Simulation summary

According to DFT (PBE), ordered Mg0.5Cd0.5Al2O4 (F-43m, No. 216) (remark: doubtful) has a hole conductivity effective mass (directional harmonic mean) of 1.067 m0. At the DFT (PBE) level, InNbO4 (indium niobate) (Cmmm, No. 65) shows a hole conductivity effective mass (directional harmonic mean) of 2.047 m0. At the DFT (PBE) level, ordered Ge0.75Si0.25O2 (C2, No. 5) (-1.6% isotropic strain within the (010) plane) shows a hole conductivity effective mass (directional harmonic mean) of 2.860 m0, a strain energy per atom of 1.593 meV/atom and a mean in-plane stress σ_∥ (positive = tensile) of -0.728 GPa. At the GLLB-SC level, ZnGa6SiN8 (P-42m, No. 111) (applied [110]–[001] shear of +3.6%) shows a hole conductivity effective mass (directional harmonic mean) of 0.567 m0. According to DFT (PBE), Ca3Mn2O7 (Cmcm, No. 63) (ε_[001] = -2.4%, uniaxial) has a hole conductivity effective mass (directional harmonic mean) of 2.247 m0, a maximum local spin moment of 2.389 μB, a strain energy per atom of 4.603 meV/atom and a uniaxial stress (+ tensile, − compressive) of -5.420 GPa. According to DFT (PBE), ordered CdCl1.5Br0.5 (P-6m2, No. 187) (remark: doubtful) has a hole conductivity effective mass (directional harmonic mean) of 3.322 m0. At the DFT (PBE) level, a 2D form of SnSe (tin monoselenide) shows a hole conductivity effective mass (directional harmonic mean) of 0.144 m0. At the PW91 level, ordered Ba0.5Ca0.5FCl (P4mm, No. 99) shows a hole conductivity effective mass (directional harmonic mean) of 1.439 m0. When unstrained TiO2 (anatase, I41/amd) is measured, the hole mass is 0.8 m_e (298 K). According to DFT (PBEsol), TiO2(B) (C2/m) (-2% uniaxial strain along [010]) (remark: doubtful) has a hole conductivity effective mass (directional harmonic mean) of 3.407 m0. In the lab, InCrO3 (Pnma) shows an ordered moment of 2.5 μB (for Cr, 1.5 K, neutron powder diffraction). According to PW91, InCrO3 (Pna21, No. 33) has a hole conductivity effective mass (directional harmonic mean) of 2.317 m0 and a maximum local spin moment of 2.764 μB. According to DFT (PBE), ScSi2TaO8 (I-4m2) (-1% uniaxial strain along [001]) has a hole conductivity effective mass (directional harmonic mean) of 2.315 m0, a strain energy per atom of 1.210 meV/atom and a uniaxial stress (+ tensile, − compressive) of -3.709 GPa. At the LAK level, NiCO3 (R-3c) (remark: doubtful) shows a hole conductivity effective mass (directional harmonic mean) of 3.437 m0. At the DFT (PBEsol) level, In2Al3NP4 (Cm, No. 8) (+2% isotropic strain within the (010) plane) (remark: doubtful: the gap is so narrow that the bands may be inverted) shows a hole conductivity effective mass (directional harmonic mean) of 0.408 m0. According to DFT (PBE), K3SbTe4 (R3c, No. 161) (ε_[11-20] = -0.8%, uniaxial) has a hole conductivity effective mass (directional harmonic mean) of 0.936 m0, a strain energy per atom of 0.034 meV/atom and a uniaxial stress (+ tensile, − compressive) of -0.029 GPa. According to r2SCAN+rVV10, ordered PbS0.5Se0.25Te0.25 (Pm, No. 6) (+2.25% isotropic strain within the (100) plane) (remark: doubtful: the gap is so narrow that the bands may be inverted) has a hole conductivity effective mass (directional harmonic mean) of 0.305 m0. According to vdW-DF-cx, SnSi2O6 (C2, No. 5) (-0.8% isotropic strain within the (001) plane) has a hole conductivity effective mass (directional harmonic mean) of 2.872 m0, a strain energy per atom of 0.393 meV/atom and a mean in-plane stress σ_∥ (positive = tensile) of -0.595 GPa. At the DFT (PBEsol) level, InGaAlP3 (P3m1) shows a hole conductivity effective mass (directional harmonic mean) of 0.246 m0. According to DFT (PBEsol), Mg2SnSiO6 (Cc) (on the lattice of Mg2GeSiO6) (remark: doubtful) has a hole conductivity effective mass (directional harmonic mean) of 2.463 m0. According to PBE+D4, ordered In0.2Ga0.2Al0.6P (Imm2, No. 44) ((010) biaxial strain, ε_∥ = +2.4%, ε_⊥ = 0) has a hole conductivity effective mass (directional harmonic mean) of 0.303 m0, a strain energy per atom of 14.44 meV/atom and a mean in-plane stress σ_∥ (positive = tensile) of 4.314 GPa. According to DFT-LDA, Hf2ZrS6 (C2/m, No. 12) ((001) biaxial strain, ε_∥ = +1%, ε_⊥ = 0) has a hole conductivity effective mass (directional harmonic mean) of 0.648 m0. At the DFT (PBE) level, MgCdZn2S4 (P3m1) (-3% uniaxial strain along [0001]) shows a hole conductivity effective mass (directional harmonic mean) of 0.516 m0, a strain energy per atom of 5.841 meV/atom and a uniaxial stress (+ tensile, − compressive) of -2.661 GPa. At the PBE+D3 level, CO2 (carbon dioxide) (Fddd, No. 70) shows a hole conductivity effective mass (directional harmonic mean) of 1.236 m0. At the DFT (PBEsol) level, ordered Ge0.5Si0.5O2 (I-4, No. 82) (ε_[100] = -2%, uniaxial) (remark: doubtful) shows a hole conductivity effective mass (directional harmonic mean) of 6.404 m0. At the r2SCAN meta-GGA level, vacancy-ordered double perovskite Cs2TeCl6 (Fm-3m) (+2% biaxial strain in the (001) plane) (remark: doubtful) shows a hole conductivity effective mass (directional harmonic mean) of 2.341 m0.